Calculated properties

Task: estimate the evGW0@PBEsol result for cesium thallium vanadium selenide (Cs2TlVSe4) [I-42m] (under an applied pressure of 0.5 GPa).
Answer: theoretical lowest direct bandgap 3.558 eV

Q: What does PET-MAD-S 1.6 (machine-learned potential) give for barium hafnium vanadium oxide (BaHfV2O8) [P-3m1] (-1% equibiaxial strain in (10-10))?
A: The average volume per atom is 16.4 Å^3/atom.

Q: What does HSE06 give for magnesium zinc oxide (MgZnO2) [P-4m2] (under an applied pressure of 1.5 GPa)?
A: The theoretical lowest direct bandgap is 3.593 eV.
Measurements on MgZnO2 (alloy, P63mc) find a band gap of 4.5 eV (film).

Q: What does PBEsol give for lithium lead telluride (Li2PbTe3) [Imm2]?
A: The formation energy is -0.43 eV per atom.

Q: What does HSE06 give for copper gallium aluminum selenide (Cu2GaAlSe4) [I-4] (+3.6% shear deformation between [110] and [001])?
A: The theoretical band gap Eg is 1.74 eV.
In experiments on unstrained CuAl0.5Ga0.5Se2 (alloy), the band gap is 2.21 eV (single crystal, 10 K, from A exciton series, wavelength-modulated reflectivity).

Q: What does PBEsol give for Cd7MgSSe7 [P3m1]?
A: The theoretical lowest direct bandgap is 0.674 eV.

Task: estimate the HSE06 result for monoclinic HfO2 [P21/c].
Answer: theoretical lowest direct bandgap 5.740 eV
In experiments on it, the smallest direct gap is 5.61 eV (monoclinic, powder, 300 K, diffuse reflectance).

Q: What does PET-OMat-S (machine-learned potential) give for AlAs3In5N3 [P3m1]?
A: The bulk modulus is 71 GPa.